## CaCoGeSi₂ [I4mm, no. 107]
PET-OMat-S (machine-learned potential) results
formation energy per atom: -0.45 eV per atom

## LaYSbTe [R3m]
DFT-HSE06 results
density of states N(E) averaged over approximately E_F ± 0.2 eV: 0.357 states/eV per atom
mean Fermi velocity ⟨v_F⟩: 7.328 10⁵ m/s

## full-Heusler HfNi₂Sn [Fm3̄m, no. 225]
DFT-r2SCAN results
atomic volume: 15.1 Å^3/atom
measured: volume = 15.19 Å³/atom (diffraction)

## Mn₃HgTe₄ [P1, no. 1]
DFT-PBEsol results
magnetic moment: 0.00 μB/atom

## Zr2AuAg [I4/mmm], on the lattice of Zr2AuZn
DFT-PBEsol results
electrical resistivity at 300 K: 18.7 μΩ·cm

## LuScTi₂O₇ [C2, no. 5]
DFT-r2SCAN results
formation energy per atom: -3.59 eV per atom

## Ca₆Se₃O₂ [C2/m, no. 12], -0.5% (001) biaxial strain
DFT-r2SCAN results
E(ε) − E(0): 0.443 meV/atom
direction-averaged in-plane stress σ_ip (positive for tension): -0.623 GPa

## WTi₂C₃ [Amm2, no. 38]
mBEEF results
density of states N(E) averaged over approximately E_F ± 0.2 eV: 0.602 states/eV per atom

## LaZrAs2 [R-3m]
DFT-HSE06 results
formation energy per atom: -1.54 eV per atom

## D019 MoRh₃
DFT-HSE06 results
remark: without LO-TO splitting
top zone-centre optical mode: 238 cm-1

## Li2Ga2SSe3 [C2]
DFT-r2SCAN results
lowest zone-centre optic mode frequency (negative when imaginary): 82.13 cm-1
direction-averaged optical dielectric constant: 5.154
zero-frequency electronic refractive index (directional average): 2.270

## PbHg₃S₄ [I4̄2m, no. 121]
TASK results
CBM effective mass: 0.64 m₀

## KCO₃ (potassium peroxydicarbonate) [R3̄c, no. 167]
MS2 results
atomic volume: 17.6 Å^3/atom
measured: KCO3 (P21/c): volume = 15.33 Å³/atom (diffraction)

## NbCuZn [P6̄m2, no. 187]
PET-MAD-S 1.6 (machine-learned potential) results
elastic modulus C44: 60.38 GPa
Hill-averaged Poisson ratio: 0.318
longitudinal wave speed c_L in a polycrystal: 5.055 km s⁻¹
polycrystalline shear wave velocity: 2.612 km s⁻¹
Debye temperature (elastic): 357.6 K

## HgZn₃S₃Te [R3m, no. 160], ε = +1.6% along [11̄00], all other strain components zero
PET-MAD-S 1.6+D3(BJ) (machine-learned potential) results
E(ε) − E(0): 1.553 meV/atom
uniaxial tensile stress (negative in compression): 1.415 GPa

## CsSrAlI6 [P312]
PET-OMAD-S (machine-learned potential) results
atomic volume: 48.6 Å^3/atom

## TaZr₂SiC₄ [P3m1, no. 156], pressurized to 4.5 GPa
TPSS results
density of states N(E) averaged over approximately E_F ± 0.2 eV: 0.437 states/eV per atom

## PbSc₂HfO₆ [R3, no. 146]
r²SCAN+rVV10 results
formation energy per atom: -3.29 eV per atom

## NiInCu2 [I-4m2]
DFT-HSE06 results
lowest zone-centre optic mode frequency (negative when imaginary): 123.5 cm-1

## TiPdAu [I4mm, no. 107], -1.5% (110) biaxial strain
SCAN results
density of states N(E) averaged over approximately E_F ± 0.2 eV: 0.417 states/eV per atom
mean Fermi velocity ⟨v_F⟩: 4.336 10⁵ m/s
E(ε) − E(0): 9.004 meV/atom
direction-averaged in-plane stress σ_ip (positive for tension): -6.567 GPa

## LiPdAu₆ [I4/mmm, no. 139]
DFT-PBEsol results
lowest zone-centre optic mode frequency (negative when imaginary): 57.68 cm-1

## TaW₄Ru [P3̄m1, no. 164]
DFT-PBEsol results
in-plane ρ_0 × λ (⊥ c): 11.24 10⁻¹⁶ Ω m²
c-axis resistivity scaling figure of merit (ρ_0λ): 7.507 10⁻¹⁶ Ω m²
Hill-averaged Poisson ratio: 0.312
longitudinal wave speed c_L in a polycrystal: 5.146 km s⁻¹
polycrystalline shear wave velocity: 2.691 km s⁻¹
Debye temperature (elastic): 358.6 K

## LaPdGe [I4₁md, no. 109]
DFT-r2SCAN results
remark: without LO-TO splitting
top zone-centre optical mode: 225 cm-1

## GaN [R3m], at 7.5 GPa
CAM-B3LYP results
atomic volume: 11.0 Å^3/atom
measured: GaN (P63mc) at ambient pressure: volume = 11.52 Å³/atom (diffraction)

## Cs₃ZnF₆ [P1̄, no. 2]
DFT-HSE06 results
remark: doubtful: this method may have relaxed the cell to another structure than the given one; without LO-TO splitting
top zone-centre optical mode: 480 cm-1

## Sc2InSe [R3m]
DFT (LDA) results
formation energy per atom: -1.05 eV per atom

## In₆GaAs₇ [R3m, no. 160]
r²SCAN50 results
computed VBM–CBM gap: 2.58 eV

## Mo₂S₃Te [Pm, no. 6]
r²SCAN+D3(BJ) results
lowest zone-centre optic mode frequency (negative when imaginary): 124.6 cm-1

## In5Ga2P3As4 [R3m]
PET-OMAD-S (machine-learned potential) results
remark: without LO-TO splitting
top zone-centre optical mode: 344 cm-1

## Sr4Zr3PbO12 [Im-3m]
WC results
computed minimum direct energy gap: 2.832 eV

## GaVO₄ (gallium vanadate) [Fd3̄m, no. 227]
r²SCAN+D3(BJ)-ATM results
atomic volume: 11.4 Å^3/atom

## MgO (magnesia), ε = +1.5% along [111], all other strain components zero
WC results
E(ε) − E(0): 2.289 meV/atom
uniaxial tensile stress (negative in compression): 5.149 GPa